First-principles data

trigonal AgAuIn₄ (P-3m1, no. 164), 4/4 superlattice; HSE (remark: doubtful: differences from other cells or methods may come from unequal k-meshes, smearings or other settings); DOS within ~0.4 eV of E_F 0.301 states/eV per atom
monoclinic Zr₂Cu₂SiGeP₂ (P2₁/m, no. 11), 2/2 superlattice; PET-OMAD-S (machine-learned potential); shear modulus (VRH average) 83.92 GPa; Hill-averaged Young's modulus 208.4 GPa; Poisson's ratio (Voigt–Reuss–Hill average) 0.241; polycrystalline longitudinal elastic wave velocity v_l 6.146 km/s; polycrystalline transverse sound velocity 3.588 km/s; elastic-constant Debye temperature T_D 480.0 K
tetragonal Cu₂AlFeS₄ (I-4, no. 82); SevenNet-l3i5 (machine-learned potential); mean atomic volume 19 Å^3/atom
orthorhombic TaWRh₄Ni₂ (Amm2, no. 38), 1/1 superlattice; HSE; computed bandgap 0.0 eV
rhombohedral Hg₄SrAs₂ (R-3m, no. 166); HSE (remark: doubtful: it includes the strain energy of another functional's geometry); formation energy from the elements -0.2 eV/atom
LaFI₂, free-standing 2D crystal, 2L, parallel, top-layer I over bottom-layer La; vdW-DF-cx; E_vac − E_VBM 6.5 eV
GeScBiS2Te2 (Imm2), 3 + 3 superlattice; GGA-PBEsol; formation energy from the elements -0.6 eV/atom
PbGe5 (P21/m); r²SCAN; unit cell dimension a 7.262 Å; b-axis length 4.155 Å; length of lattice vector c 10.19 Å; theoretical density 6.163 g/cm³; ⟨d_NN⟩ 2.501 Å; β angle of the conventional unit cell 90.35 deg
alpha-Ta2C (P-3m1); HSE; computed bandgap 0.0 eV [experimental value: band gap 0 eV (a metal, no gap)]
tetragonal TiPtCuAu (I-4m2, no. 119); DFT-LDA; DOS within ~0.4 eV of E_F 0.785 states/eV per atom; maximum local spin moment 0.000 Bohr magnetons; degree of spin polarisation around E_F 6.31 %
tetragonal InN (P4₂/mnm, no. 136); DFT-LDA; mean atomic volume 16 Å^3/atom [experimental value: InN (P63mc): volume 15.39 Å³/atom (diffraction)]
trigonal TiMoSe₂Te₂ (P3m1, no. 156); rev-vdW-DF2; mean atomic volume 24 Å^3/atom